DFT results

crystal	symmetry	case	method	remark	formation energy [eV/atom]	measured
BP	P-6m2	-	rVV10	-	-0.07	BP (F-43m): formation enthalpy = -115 kJ/mol (give or take 0.024, from β-rhombohedral boron and white phosphorus, at 298 K, by fluorine combustion calorimetry)
HfWO₄	Pc, monoclinic	-	r²SCAN	-	-2.78	-
Ti₂MoWSi₈	C222, orthorhombic	-	PBE	-	-0.46	-
Ir₄InAlB₄	C2/m, monoclinic	-	PBE	doubtful: it includes the strain energy of another functional's geometry	-0.27	-
SnZnSe₂	R3̄m, rhombohedral	-	PBE	-	-0.39	-
Fe6Co5Pt	Pmmm	-	rSCAN	doubtful: it includes the strain energy of another functional's geometry	-0.19	-
AlYO₃	P3m1, trigonal	-	PBE	doubtful: it includes the strain energy of another functional's geometry	-2.97	AlYO3 (perovskite, Pnma): formation enthalpy = -1813.4 kJ/mol (298 K)
In5AlN4P2	Cm	-	PBE	-	-0.06	-
Pb₃CdTe₄	Imma, orthorhombic	-	LDA	-	-0.32	-
SrBaHf₂O₆	Fm3̄m, cubic	-	PBE	doubtful: it includes the strain energy of another functional's geometry	-3.28	-
Ta₃NbO₁₀	Pm, monoclinic	-	PBEsol	-	-2.83	-
GaAl2B3As6	P3m1	-	MACE-MPA-0 (machine-learned potential)	-	0.02	-
KBaI₃	P4/mbm, tetragonal	-	PBEsol+D3	doubtful: it includes the strain energy of another functional's geometry	-1.86	-
Hf3NbSe8	-	sheet	PBE	-	-1.23	-
In₄Ga₃P₆As	Cm, monoclinic	-	PET-OMat-S (machine-learned potential)	-	-0.29	-
ZrIn3N4	Pm-3m	-	r²SCAN	-	-0.28	-
Al₄As₂NSb	Pm, monoclinic	-	PBE	-	-0.37	-
Ca₂HfSnO₆	C2/m, monoclinic	-	r²SCAN	-	-3.06	-
CoPtSi₂	Pmm2, orthorhombic	-	PBE	-	-0.48	-
SrTiN2	P4/nmm	-	AM05	-	-1.66	-
MoFeB	Fmmm	-	SevenNet-0 (machine-learned potential)	-	-0.26	-
GaAlN₂	P3m1, trigonal	12% unlike-species pairs, P3m1 ordering	PBEsol	-	-1.07	-
Cu3AgN	Pm-3m	-	PBEsol	-	0.19	-
CaCuV₄O₁₂	P1̄, triclinic	-	PBE	-	-2.27	-
LiAsSe₂	P4/mmm, tetragonal	-	r²SCAN	doubtful: it includes the strain energy of another functional's geometry	-0.51	-
MnFePtNi	Pmmm	-	PBE	-	-0.14	-
MgCu₆Zn	P4/mmm, tetragonal	-	PET-OMAD-S (machine-learned potential)	-	-0.06	-
ZrNbCN	Pmm2, orthorhombic	-	r²SCAN	-	-0.77	-
orthorhombic cadmium stannate	-	-	LDA	doubtful: it includes the strain energy of another functional's geometry	-1.57	-
TaNb3N4	R-3m	-	WC	doubtful: it includes the strain energy of another functional's geometry	-1.15	-
GeIn₂Sb₂Te₇	P3m1, trigonal	-	PET-MAD-S 1.6 (machine-learned potential)	doubtful: it includes the strain energy of another functional's geometry	-0.23	-
W₂Ta	I4/mmm, tetragonal	-	PBE	doubtful: it includes the strain energy of another functional's geometry	-0.10	-